In the lab, MnSe (Fm-3m) shows a formation enthalpy of -156.5 kJ/mol (powder, 298 K, Knudsen effusion at 1414-1628 K).
Q: What does PBE give for MnSe (F-43m) (spins ferromagnetic) (remark: doubtful: it includes the strain energy of another functional's geometry)?
A: The formation energy from the elements is -0.3 eV atom⁻¹.

Q: What does MACE-MPA-0 (machine-learned potential) give for ordered LiTa0.5Nb0.5O3 (R3, no. 146) (R3 ordered phase, 40% dissimilar pairs)?
A: The formation energy from the elements is -2.7 eV atom⁻¹.

In experiments on ZnSe (F-43m), the formation enthalpy is -164.54 kJ/mol (298 K).
Q: What does PBEsol give for zinc monoselenide (ZnSe) (P6_3/mmc, no. 194)?
A: The formation energy from the elements is -0.4 eV atom⁻¹.

Q: What does rev-vdW-DF2 give for GeAs2CTe5 (P3m1, no. 156)?
A: The formation energy from the elements is 0.4 eV atom⁻¹.

Q: What does r2SCAN give for ordered SrZr0.5Ti0.5O3 (Fm-3m, no. 225)?
A: The formation energy from the elements is -3.5 eV atom⁻¹.

Task: estimate the r2SCAN+rVV10 result for YHfRu2 (P4/mmm, no. 123) (remark: doubtful: it includes the strain energy of another functional's geometry).
Answer: formation energy from the elements -0.6 eV atom⁻¹

Q: What does LDA give for Zr6CN3 (R3) (remark: doubtful: it includes the strain energy of another functional's geometry)?
A: The formation energy from the elements is -1.5 eV atom⁻¹.

Task: estimate the PBE result for NaSr2O6Cl (Fm-3m) (remark: doubtful: it includes the strain energy of another functional's geometry).
Answer: formation energy from the elements -1.2 eV atom⁻¹